Simulation summary

PBE run on hexagonal Ti3C2Si [P6_3/mmc], (11-20)-plane biaxial strain: -0.75% finished: strain component in the direction normal to (11-20) = 0.411 %
PBEsol run on orthorhombic Sn2GeSiO8 [Cmm2] finished: computed minimum direct energy gap = 1.461 eV
PBE run on tetragonal HfVO4 [I-4m2], (001)-plane biaxial strain: -3% finished: lattice parameter a = 3.758 Å, cell parameter along the c axis = 10.53 Å, density = 6.555 g/cc, average nearest-neighbor distance ⟨dNN⟩ = 1.955 Å, shortest O–neighbor distance in the first coordination shell = 1.926 Å, largest O–ligand distance in the first coordination shell = 2.211 Å
AM05 run on orthorhombic ordered Hf0.25Ti0.75O2 [Immm] finished: atomic volume = 10.9 Å^3/atom
PET-OMat-S (machine-learned potential) run on orthorhombic Cs2Cu2Br5I [Fmm2] finished: Hill-averaged shear modulus GH = 5.29 GPa, isotropic Young's modulus in the Voigt–Reuss–Hill (VRH) scheme = 13.64 GPa, VRH Poisson's ratio = 0.288, polycrystalline longitudinal sound velocity = 2.008 km/s, transverse acoustic velocity vT in polycrystalline form = 1.095 km/s, Debye temperature derived from elastic moduli = 111.6 K
GW (G0W0 from PBE) run on tetragonal TiSiC2 [P-4m2] finished: computed band gap = 1.19 eV
PBEsol run on Al5P4As [I-4], on the lattice of Al5P4Sb finished: lowest Γ-point phonon frequency excluding acoustic modes (imaginary reported as negative) = 137.4 1/cm
r2SCAN run on trigonal V5NbC3N3 [P3m1] finished: average DOS within approximately ±0.4 eV of the Fermi level = 0.522 states/eV per atom
r2SCAN run on ordered InSe0.5S0.5, ultrathin sheet (remark: doubtful) finished: electron affinity (EA) = 4.42 eV
PET-OMat-S+D3(BJ) (machine-learned potential) run on hexagonal Li3As (lithium arsenide) [P6_3/mmc] finished: atomic volume = 14.8 Å^3/atom [experiment: volume 16.27 Å³/atom (diffraction)]
PBEsol run on cubic CSiO4 [F-43m] finished: lowest Γ-point phonon frequency excluding acoustic modes (imaginary reported as negative) = -210.2 1/cm
r2SCAN run on V2SSe3 [P3m1], on the lattice of Nb2SSe3 finished: total magnetic moment per atom = 0.34 μ_B/atom
r2SCAN run on orthorhombic Sb2TiAlO6 [Pmm2] finished: average DOS within approximately ±0.2 eV of the Fermi level = 0.125 states/eV per atom, spin polarization around the Fermi energy = 68.41 %, max. atomic spin moment ms = 0.645 Bohr magnetons
r2SCAN run on Ru3CoAl6 [P3m1], +1% uniaxial strain along [1-100] finished: average DOS within approximately ±0.2 eV of the Fermi level = 0.488 states/eV per atom
PBEsol run on Li2TaNbO6 [Amm2], -1.5% biaxial strain in the (100) plane finished: elastic strain energy = 2.742 meV atom⁻¹, average in-plane normal stress (+ tensile, − compressive) = -1.808 GPa
PET-OMAD-S (machine-learned potential) run on orthorhombic LaSO [Cmce] finished: atomic volume = 19.2 Å^3/atom [experiment: volume 19.43 Å³/atom (diffraction)]
MACE-MPA-0 (machine-learned potential) run on orthorhombic ordered Sn0.3Ge0.3Si0.4 [Imm2], (001)-plane biaxial strain: +0.75% finished: elastic strain energy = 0.626 meV atom⁻¹, average in-plane normal stress (+ tensile, − compressive) = 0.524 GPa
LDA run on trigonal GeSn5 [P3m1] (remark: doubtful) finished: average DOS within approximately ±0.2 eV of the Fermi level = 0.099 states/eV per atom
r2SCAN run on SnGeTe2 [R-3m] finished: atomic volume = 29.4 Å^3/atom
PBEsol run on cubic barium titanate, (001)-plane biaxial strain: +1.5% finished: density = 6.012 g/cc, average nearest-neighbor distance ⟨dNN⟩ = 2.161 Å, shortest Ti–neighbor distance in the first coordination shell = 1.971 Å, largest Ti–ligand distance in the first coordination shell = 2.021 Å, strain component in the direction normal to (001) = -0.990 % [experiment: unstrained BaTiO3 (cubic, Pm-3m): density 6.02 g/cm³]
PBE+D3(BJ) run on trigonal ZrSnO4 [P-3m1] finished: density = 5.488 g/cc, average nearest-neighbor distance ⟨dNN⟩ = 2.111 Å, lattice parameter a = 3.234 Å, cell parameter along the c axis = 9.151 Å, Sn-site bond length averaged over the 6 nearest neighbours = 2.116 Å
PBEsol run on orthorhombic Sr2Mn2O5 [Pbam], (010)-plane biaxial strain: -1.5% (remark: not the ground state; doubtful: the gap is so narrow that the bands may be crossed or inverted) finished: computed band gap = 0.04 eV
PW91 run on tetragonal NaSn2 [I4/mmm] (remark: without LO-TO splitting) finished: highest phonon wavenumber at q = 0 (without LO–TO splitting) = 170 1/cm
MACE-MPA-0 (machine-learned potential) run on Hf2NbN3 [I4/mmm], +2.4% uniaxial strain along [001] finished: atomic volume = 11.7 Å^3/atom